Task: estimate the BLYP result for CoGa3 intermetallic [P4_2/mnm].
Answer: net moment 0.00 μB per atom

Q: What does revPBE+D3 give for HoAu3 intermetallic [Pmmn]?
A: The energy of formation is -0.72 eV per atom.

Task: estimate the r2SCANh result for α-MnSO4.
Answer: theoretical band gap 5.37 eV

Q: What does PBE0 give for the rhodium silicide Rh2Si [Pnma]?
A: The energy of formation is -0.96 eV per atom.

Task: estimate the HSE06+D3 result for half-Heusler ZrCoSb.
Answer: elastic constant C33 344 GPa, elastic constant C44 86.1 GPa and elastic constant C66 86.1 GPa

Experimentally, Co3O4 (Fd-3m) has a formation enthalpy of -892 kJ/mol (cubic).
Task: estimate the revPBE+D3 result for spinel Co3O4 (remark: D3 may have made this false).
Answer: energy of formation -0.94 eV per atom

Q: What does r2SCAN0 give for SrGe2 [P-3m1]?
A: The energy of formation is -0.56 eV per atom.

Task: estimate the vdW-DF2 result for the cadmium rhenium oxide Cd2Re2O7 [Fd-3m].
Answer: energy of formation -1.66 eV per atom

Experiment gives CaH2 (Pnma) a = 5.97, b = 3.602, c = 6.834 Å (150 K, diffraction, on the paper's own axes).
Q: What does r2SCAN+rVV10 give for cotunnite-type CaH2?
A: The lattice constant a is 5.864 Å, the lattice constant b is 3.543 Å and the lattice constant c is 6.741 Å.

Measurements on EuB6 (Pm-3m) find a net moment of 1 μB/atom.
Task: estimate the optB86b-vdW result for the europium boride EuB6 [Pm-3m].
Answer: net moment 0.97 μB per atom

Q: What does BEEF-vdW give for body-centered orthorhombic BeH2?
A: The elastic constant C33 is 86.5 GPa, the elastic constant C44 is 35.5 GPa and the elastic constant C66 is 14.0 GPa.

Experiment gives CuInSe2 (I-42d) a longitudinal speed of sound of 3.77 km/s (diamond-like, literature experiment), a transverse speed of sound of 2.1 km/s (diamond-like, literature experiment) and a Debye temperature of 221.9 K (chalcopyrite).
Task: estimate the DFT-PBEsol result for chalcopyrite CuInSe2 [I-42d].
Answer: longitudinal speed of sound 4.01 km/s, transverse speed of sound 1.98 km/s and Debye temperature 227 K

Task: estimate the rVV10 result for the tungsten chloride WCl4 [C2/m].
Answer: net moment 0.00 μB per atom

Task: estimate the r2SCANh result for orthorhombic BaI2 [Pnma].
Answer: theoretical least direct gap 4.41 eV

Task: estimate the r2SCAN+D3 result for the yttrium chromium oxide YCrO4 [I4_1/amd] (remark: D3 may have made this false).
Answer: energy of formation -2.85 eV per atom

Experimentally, CeAl2 (Fd-3m) has a = 8.06 Å (C15 (Cu2Mg type), diffraction).
Q: What does optB88-vdW give for cubic Laves phase CeAl2?
A: The lattice constant a is 7.972 Å.

In the lab, InN (P63mc) shows a C12 of 104 GPa (298 K). In the lab, InN (P63mc) shows a C11 of 225 GPa (film, grazing-incidence inelastic x-ray scattering) and a C13 of 108 GPa (film, grazing-incidence inelastic x-ray scattering).
Q: What does HSEsol give for the indium nitride InN?
A: The isotropic shear modulus is 62.3 GPa, the isotropic Young's modulus is 165 GPa, the isotropic Poisson's ratio is 0.321, the elastic constant C11 is 245 GPa, the elastic constant C12 is 121 GPa and the elastic constant C13 is 100 GPa.

Q: What does DFT-PBEsol give for BaFe12O19 [P63/mmc] (remark: the same as without the splitting, since it is a metal in PBEsol)?
A: The highest phonon at Γ with LO-TO splitting is 681 cm⁻¹.

Experimentally, CaNb2O6 (Pbcn) has a volume of 12.41 Å³/atom (diffraction).
Task: estimate the optB86b-vdW result for CaNb2O6 [Pbcn].
Answer: volume 12.6 Å³ per atom

Task: estimate the optB88-vdW result for full-Heusler Ru2VSi.
Answer: lattice constant a 5.938 Å

Experimentally, NiS (P63/mmc) has a = 3.443, c = 5.362 Å (β, NiAs type, quenched from 600 °C, X-ray powder diffraction).
Task: estimate the rev-vdW-DF2 result for hexagonal NiS.
Answer: lattice constant a 3.437 Å and lattice constant c 5.168 Å

In experiments on VCo3 (P6/mmm), the volume is 11.21 Å³/atom (diffraction).
Q: What does HSEsol give for VCo3 intermetallic [P6_3/mmc]?
A: The volume is 11.8 Å³ per atom.

Task: estimate the HSE06+D3 result for spinel CoCr2O4 [Fd-3m] (remark: D3 may have made this false).
Answer: electronic permittivity 4.72

Experiment gives ZnSe (F-43m) a bulk modulus of 62.4 GPa.
Task: estimate the DFT-r2SCAN result for the zinc selenide ZnSe.
Answer: bulk modulus 66 GPa

Task: estimate the B3LYP result for EuPO4 [P2_1/c].
Answer: net moment 1.00 μB per atom

Measurements on UN (Fm-3m) find an ordered moment of 0.75 μB (NaCl type, for U, extrapolated to 0 K, neutron diffraction).
Q: What does r2SCAN-L give for the uranium nitride UN [Fm-3m]?
A: The spin moment of U is 1.49 μB.

Task: estimate the DFT-PBE result for filled skutterudite LaRu4P12.
Answer: net moment 0.00 μB per atom

Measurements on Li2ZnGe (F-43m) find a volume of 14.28 Å³/atom (diffraction).
Task: estimate the DFT-r2SCAN result for the lithium zinc germanide Li2ZnGe [F-43m].
Answer: volume 14.2 Å³ per atom

Experiment gives TmAu (Pm-3m) a = 3.516 Å (CsCl type, 298 K).
Task: estimate the optB86b-vdW result for CsCl-type TmAu [Pm-3m].
Answer: lattice constant a 3.517 Å

Task: estimate the BLYP result for the gallium vanadium sulfide GaV4S8 [F-43m].
Answer: energy of formation -0.93 eV per atom

Experimentally, Co2Al5 (P63/mmc) has a volume of 13.67 Å³/atom (diffraction).
Task: estimate the HSE06+D3 result for Co2Al5 intermetallic [P6_3/mmc].
Answer: volume 12.8 Å³ per atom

When As2O5 (P212121) is measured, the volume is 12.07 Å³/atom (diffraction).
Q: What does DFT-PBEsol give for As2O5 [P212121]?
A: The volume is 12.4 Å³ per atom.